Computed values

- CaNi12B6 in R-3m: r²SCAN average volume per atom 9.9 Å³ per atom [observed: volume 10.22 Å³/atom (diffraction)]
- C$_{11}$H$_{12}$ClN$_{3}$S$_{2}$ in P-1, no. 2: r2SCAN+rVV10 formation energy from the elements -0.10 eV per atom
- CuCoHf$_{2}$Ge$_{2}$ in P3m1, no. 156: r²SCAN (remark: metallic, and in good metals electrons carry most of the heat) B/G ratio 1.71, compressional wave velocity 5.00 km s⁻¹, S-wave velocity V$_{S}$ 2.86 km s⁻¹, mean sound speed 3.18 km s⁻¹, Debye temperature θ$_{D}$ 379 K, κ$_{ph}$,min 0.95 W/(m K)
- Ga$_{2}$SrGe$_{2}$O$_{8}$ in P2$_{1}$/c, no. 14: r²SCAN per-atom electron population of the occupied Ge(4p) states 0.9, normalized first moment of the occupied Ge 4p projected density of states about the VBM -3.46 eV, per-atom electron population of the occupied O(2p) states 5.0, normalized first moment of the occupied O 2p projected density of states about the VBM -1.89 eV